Computed values

Ag3AuTe2 (R32) by vdW-DF3-opt2 (remark: doubtful) -> average electron effective mass 0.28 m₀
IrTiGe (P6̄m2), +1.5% uniaxial strain along [0001] by DFT (PBEsol) -> lowest zone-center optical phonon frequency (negative if imaginary) 105.9 cm^-1
ZnMg₃Se₄ (Amm2), +2% biaxial strain in the (010) plane, other dimensions held by r2SCAN meta-GGA -> mean NN distance 2.549 angstrom, shortest bond length from Se to its first coordination sphere 2.519 angstrom, longest Se bond length in the first coordination shell 2.651 angstrom
CdMg₃Se₄ (R3̄m) by PBEsol+D3(BJ) -> calculated smallest direct gap 1.495 eV
Ba5In (P4/mmm), +2.4% biaxial strain in the (100) plane by r2SCAN meta-GGA -> lowest zone-center optical phonon frequency (negative if imaginary) 18.57 cm^-1
ZnLa (Pm3̄m), on the lattice of LuZn by HSE06 hybrid DFT -> calculated band-gap energy 0.00 eV; vs experiment: unstrained ZnLa (B2, Pm-3m): band gap 0 eV (a metal, no gap)
AlPt₆Ta (P4/mmm) by HSE06 hybrid DFT -> density of states within about 0.2 eV of the Fermi energy 0.116 states/eV per atom, GH 111.0 GPa, isotropic Young's modulus in the Voigt–Reuss–Hill (VRH) scheme 292.0 GPa, C11 376.6 GPa, C12 214.8 GPa, C13 204.3 GPa
GaCuRhTi (F4̄3m) by r2SCAN+rVV10 -> calculated band-gap energy 0.00 eV
InB₃As₂Sb₂ (C2) by HSE06 hybrid DFT -> formation energy 0.26 eV/atom
Al₇Zn₂ (P3̄1m) by PET-OMat-S (machine-learned potential) -> volume 16.2 Å³/atom
BaSrPdAg (Amm2), -2% biaxial strain in the (001) plane by PET-OMat-S (machine-learned potential) -> lowest zone-center optical phonon frequency (negative if imaginary) 62.36 cm^-1
Al₄CuPtRh₂ (R3̄m) by PET-OMat-S (machine-learned potential) -> volume 13.7 Å³/atom
PbSi₄O₉ (C2) by DFT (PBEsol) -> static dielectric constant ε0 12.9
Y4C2SbAs (P-6m2) by MS-PBEl -> density of states within about 0.2 eV of the Fermi energy 0.283 states/eV per atom
Mo₂CaSrO₈ (I4̄) by r2SCAN meta-GGA -> orientationally averaged electronic relative permittivity εr,∞ 3.594, zero-frequency electronic refractive index (directional average) 1.896, linear birefringence (e-ray index minus o-ray index) 0.002
gurimite (V₂Ba₃O₈), -0.75% uniaxial strain along [1-100] by HLE17 -> calculated band-gap energy 3.76 eV; vs experiment: unstrained V2Ba3O8 (R-3m): band gap 3.8 eV (powder, diffuse reflectance)
Ga₃Sc₂N₅ (Imm2) by HSE06 hybrid DFT -> calculated band-gap energy 3.68 eV
Cd₃SSeTe (P3m1) by r2SCAN meta-GGA -> volume 29.6 Å³/atom
NbBiSr₂O₆ (R3̄) by DFT-LDA -> orientationally averaged electronic relative permittivity εr,∞ 6.053, zero-frequency electronic refractive index (directional average) 2.460, linear birefringence (e-ray index minus o-ray index) -0.021
Ba2Au2Zn (Immm), on the lattice of Ba2Rh2Zn by r2SCAN meta-GGA -> ρ(300 K) 42.4 uOhm cm
YLuH4 (P4/nmm), 2 + 2 superlattice by DFT (PBEsol) -> volume 10.8 Å³/atom
W2TiSiC4 (P3m1), -1% biaxial strain in the (0001) plane by HSE06 hybrid DFT -> volume 12.0 Å³/atom
InKO₂ (R3̄m) by B3LYP -> lowest zone-center optical phonon frequency (negative if imaginary) 108.5 cm^-1
Sn₂CdPbSe₄ (C2/m), -1.5% biaxial strain in the (010) plane by r2SCAN meta-GGA (remark: without LO-TO splitting) -> highest Γ-point phonon frequency 158 cm^-1